| crystal | space group | case | theory | remark | atomic volume [Å³ per atom] | measured |
|---|---|---|---|---|---|---|
| orthorhombic SiSe2 | - | - | r2SCAN+D3(BJ) | - | 28.0 | volume 28.25 Å³/atom (diffraction) |
| Bi4SSe3Te2 | R3m | - | rVV10 | - | 31.3 | - |
| Mg2ZnO3 | I4/mmm | - | TM | - | 9.5 | - |
| Ag3AuLa2 | Pmm2, #25 | - | r²SCAN | - | 24.6 | - |
| Mg6TeS4Se | Cm, #8 | - | r²SCAN | - | 24.8 | - |
| gamma-P3N5 | - | -1% uniaxial strain along [100] | PET-MAD-S 1.6 (machine-learned potential) | - | 9.3 | unstrained P3N5 (Imm2): volume 9.25 Å³/atom (diffraction) |
| Hf6VMoSi4 | C2/m | - | MACE-MPA-0 (machine-learned potential) | doubtful: it relaxed to a cell whose proportions differ from the given one's by over 8% | 17.3 | - |
| ordered In0.25Ga0.75Sb0.5As0.5 | P3m1, #156 | - | GGA-PBEsol | - | 27.0 | - |
| HgZn3Se2Te2 | R3m | +2% uniaxial strain along [1-100] | r2SCAN+D3(BJ) | - | 26.9 | - |
| NbRhCu4 | F-43m | - | r2SCAN-L | - | 12.9 | - |
| ZnO | P63mc, #186 | +1% biaxial strain in the (11-20) plane | PET-MAD-S 1.6 (machine-learned potential) | - | 11.9 | - |
| Na2ZnSiSe2S2 | C2 | - | r²SCAN | - | 23.3 | - |